First-principles data

crystal; space group; system; theory; remark; maximum zone-center phonon frequency (no LO-TO splitting) [cm-1]; observed
spinel Y2CdS4; Fd-3m; +0.5% biaxial strain in the (001) plane; DFT-PBEsol; without LO-TO splitting; 330; -
ZrSn4S8Se2; P3m1; -; PET-MAD-S 1.6+D3(BJ) (machine-learned potential); without LO-TO splitting; 360; -
Pb3ZrNb2O9; Cmm2; -; MACE-MPA-0 (machine-learned potential); without LO-TO splitting; 571; -
defect chalcopyrite cadmium indium telluride; -; [001] axis strained uniaxially by -0.8%; DFT-PBEsol; without LO-TO splitting; 173; unstrained CdIn2Te4 (I-42m): highest zone-centre phonon 169 cm⁻¹ (infrared reflectivity)
WZ gallium(III) arsenide; -; (10-10)-plane biaxial strain: +1%; MACE-MPA-0 (machine-learned potential); without LO-TO splitting; 242; GaAs (P63mc): highest zone-centre phonon 267 cm⁻¹ (nanostructure, Raman scattering at room temperature)
ordered Hf0.5Zr0.5NbO4; Pm; -; MACE-MPA-0 (machine-learned potential); without LO-TO splitting; 573; -
Ge3Hf3N8; P-6; -; MACE-MPA-0 (machine-learned potential); without LO-TO splitting; 680; -
CdTiO2Cl2; Pmm2; -; PBE+D3(BJ); without LO-TO splitting; 517; -